LDA run on SiC (P-6m2) finished: calculated direct band gap = 1.801 eV [observed: SiC (3C, F-43m): smallest direct gap = 6.0 eV (298 K)]
GGA-PBE run on HfSiC2 (P3m1, no. 156), cell parameters taken from TiSiC2 finished: average distance from each atom to its closest neighbor = 1.927 angstrom, mean bond length between the Hf site and its 4 nearest neighbours = 2.057 angstrom
GGA-PBEsol run on NaI (Pm-3m, no. 221) (remark: doubtful) finished: static dielectric constant ε0 = 18.7 [observed: NaI (NaCl type, Fm-3m): static permittivity = 7.28]
r2SCAN0 run on orthorhombic LaYO3 (Pnma, no. 62) finished: calculated direct band gap = 7.487 eV
GFN1-xTB (tight binding) run on In3Ga3As5Sb (Cm) finished: frequency of the lowest Γ-point optical mode (negative values denote imaginary frequencies) = -29.13 cm-1
LDA run on SnGe7 (P3m1, no. 156) finished: volume per atom = 24.0 Å3/atom
PET-OMAD-S (machine-learned potential) run on YSc2N3 (P-3m1, no. 164) finished: heat of formation = -1.98 eV atom⁻¹
GFN1-xTB (tight binding) run on SnSi6Ge7 (R3m, no. 160), -1% uniaxial strain parallel to [0001] finished: strain-induced change in total energy = 0.835 meV/atom, applied uniaxial stress (σ > 0 for tension) = -1.145 GPa
SCAN run on CoNiSi4 (R-3m, no. 166), +2% biaxial (0001) strain at constant perpendicular cell length finished: density of states within about 0.2 eV of the Fermi energy = 0.181 states/eV per atom
GGA-PBE run on VHf2S6, ultrathin sheet finished: magnetic moment per atom = 0.11 Bohr magnetons per atom
WC+SOC run on LaZnSbO (P4/nmm, no. 129) finished: calculated electronic band gap = 0.00 eV
MACE-MPA-0 (machine-learned potential) run on Y2Ga2AlN5 (R-3m, no. 166) (remark: without LO-TO splitting) finished: top zone-centre optical mode = 618 cm-1
GGA-PBEsol run on TaNb3N4 (R-3m, no. 166), P = 4.5 GPa finished: density of states within about 0.2 eV of the Fermi energy = 0.432 states/eV per atom
revPBE run on Hf3TiO8 (P-4m2) (remark: doubtful: it includes the strain energy of another functional's geometry) finished: heat of formation = -3.05 eV atom⁻¹
GFN1-xTB (tight binding) run on In2PAs (R3m, no. 160), (0001)-plane biaxial strain: -1.2% finished: volume per atom = 26.9 Å3/atom
optB88-vdW run on Bi2Pd (I4/mmm, no. 139) finished: density of states within about 0.2 eV of the Fermi energy = 0.425 states/eV per atom, average electron speed at the Fermi level = 8.448 10⁵ m/s
GGA-PBEsol run on InSbPAs (Pmm2, no. 25) finished: density of states within about 0.2 eV of the Fermi energy = 0.293 states/eV per atom, average electron speed at the Fermi level = 7.346 10⁵ m/s
GGA-PBEsol run on AlBN2 (P3m1, no. 156), (0001)-plane biaxial strain: +1.5% finished: (0001) out-of-plane strain = -0.548 %
HSE run on Si3GeSn2 (Imm2, no. 44) (remark: doubtful: the step to a band edge, which was taken from another method's bands, may not hold here) finished: calculated direct band gap = 0.841 eV
HSE06@PBE run on SnS, ultrathin sheet finished: electron affinity = 2.97 eV
GGA-PBE run on ScZnInC2 (P-4m2, no. 115) (remark: doubtful: the gap is so narrow that the bands may be inverted) finished: me* = 0.09 m_e
SevenNet-0 (machine-learned potential) run on BaSrMnWO6 (F-43m, no. 216), P = 12 GPa finished: volume per atom = 13.0 Å3/atom
GGA-PBEsol run on tetragonal Sr2MgWO6, (001)-plane biaxial strain: -3% finished: strain-induced change in total energy = 18.35 meV/atom, mean in-plane stress (negative in compression) = -8.162 GPa
GGA-PBE run on ScGaN2 (R-3m, no. 166), cell parameters taken from ScInN2 finished: average distance from each atom to its closest neighbor = 2.299 angstrom, mean bond length between the Ga site and its 6 nearest neighbours = 2.291 angstrom
r²SCAN run on WAl (P-6m2) finished: density of states within about 0.2 eV of the Fermi energy = 0.556 states/eV per atom, average electron speed at the Fermi level = 6.708 10⁵ m/s
PBE+D3 run on GaS, ultrathin sheet, cell parameters taken from GaSe finished: electron affinity = 4.70 eV
GGA-PBE run on Sb3InSe2Te4, ultrathin sheet, +1.5% in-plane uniaxial strain perpendicular to the shortest lattice vector finished: strain-induced change in total energy = 0.978 meV/atom, in-plane uniaxial stress (+ tensile, − compressive) = 0.678 N/m
GGA-PBEsol run on AlSbP2Br2 (P2/m, no. 10), cell parameters taken from AlSbP2Cl2 (remark: doubtful) finished: density of states within about 0.2 eV of the Fermi energy = 0.224 states/eV per atom
r²SCAN run on Y2NiSiS6 (P4/mmm) finished: volume per atom = 18.5 Å3/atom
GGA-PBEsol run on Cd4SSe3 (Cm), +1% uniaxial strain along [010] finished: calculated direct band gap = 0.602 eV
HSE06@PBE run on ferroelectric LiNbO3 (R3c) finished: calculated electronic band gap = 5.47 eV [observed: band gap = 3.76 eV (powder, diffuse reflectance)]
GGA-PBEsol run on WCrSb2 (P-6m2, no. 187) (remark: not the ground state; doubtful: it includes the strain energy of another functional's geometry) finished: heat of formation = 0.49 eV atom⁻¹